{"compound": "NbW2CN2", "space_group": "Amm2, #38", "system": "-2% uniaxial deformation along [100]", "method": "DFT (r2SCAN)", "electronic DOS in a window of about ±0.2 eV centered on the Fermi energy [states/eV per atom]": 0.307, "E_strain [meV atom⁻¹]": 10.86, "uniaxial stress σ (positive in tension) [GPa]": -16.31}
{"compound": "Zr4TaN4", "space_group": "I4/m, #87", "system": "+3% (001) biaxial strain, out-of-plane dimension fixed", "method": "vdW-DF-cx", "electronic DOS in a window of about ±0.2 eV centered on the Fermi energy [states/eV per atom]": 0.380}
{"compound": "D019 trititanium aluminide", "system": "+1% (11-20) biaxial strain, out-of-plane dimension fixed", "method": "EAM (force field)", "E_strain [meV atom⁻¹]": 2.981, "direction-averaged in-plane stress σip (positive for tension) [GPa]": 2.702}
{"compound": "ZrV2O6", "space_group": "Cm, #8", "system": "moments aligned in the same direction", "method": "WC", "total magnetic moment per atom [μ_B/atom]": 0.22}
{"compound": "Ba3Ag2Bi4", "space_group": "C2/m, #12", "method": "HISS", "electronic DOS in a window of about ±0.2 eV centered on the Fermi energy [states/eV per atom]": 0.136}
{"compound": "Ti3Co2Cu2", "space_group": "I4/mmm, #139", "system": "9 GPa", "method": "AM05", "calculated band gap Eg [eV]": 0.00}
{"compound": "Ba2TlSbO6", "space_group": "P4/mmm, #123", "method": "MACE-MPA-0 (machine-learned potential)", "elastic stiffness constant C44 [GPa]": 44.16, "νH": 0.265, "polycrystalline longitudinal elastic wave velocity vl [km s⁻¹]": 4.837, "shear sound speed (polycrystalline) [km s⁻¹]": 2.736, "Debye temperature derived from elastic moduli [K]": 361.3}
{"compound": "Nb2AlC", "space_group": "P6_3/mmc, #194", "system": "at the lattice parameters of Zr2AlC", "lab value": "unstrained Nb2AlC (P63/mmc): bulk modulus 208 GPa (anvil cell compression)", "method": "DFT-PBEsol", "bulk modulus B0 [GPa]": 71}
{"compound": "high quartz (silicon dioxide)", "lab value": "SiO2 (quartz, P3121): band gap 9.0 eV (approximate)", "method": "RS-DDH", "calculated band gap Eg [eV]": 9.99}
{"compound": "Y6ScInN8", "space_group": "P2/m, #10", "system": "under biaxial strain of -0.5% in the (100) plane", "method": "rSCAN", "calculated band gap Eg [eV]": 0.88}
{"compound": "Y3FeAl5", "space_group": "P-62m", "method": "DFT-PBEsol", "remark": "not the ground state", "calculated band gap Eg [eV]": 0.00}
{"compound": "C18H4Cl4N4S4", "space_group": "P-1, #2", "system": "2 GPa", "lab value": "C18H4Cl4N4S4 (P-1) at ambient pressure: volume 13.47 Å³/atom (93 K, diffraction)", "method": "rVV10", "atomic volume [Å³/atom]": 12.3}
{"compound": "infinite-layer CaFeO2", "space_group": "P4/mmm, #123", "lab value": "volume 12.69 Å³/atom (diffraction)", "method": "MACE-MPA-0 (machine-learned potential)", "atomic volume [Å³/atom]": 13.0}
{"compound": "V2GaC", "space_group": "P63/mmc", "system": "+2% biaxial strain in the (0001) plane, other dimensions held", "method": "hybrid DFT (HSE06)", "calculated band gap Eg [eV]": 0.00}
{"compound": "La4TiAsTe2", "space_group": "P2/m, #10", "method": "r²SCAN+rVV10", "E_f [eV/atom]": -1.11}
{"compound": "Au3NbS3Se", "space_group": "R3m", "method": "DFT (r2SCAN)", "E_f [eV/atom]": -0.41}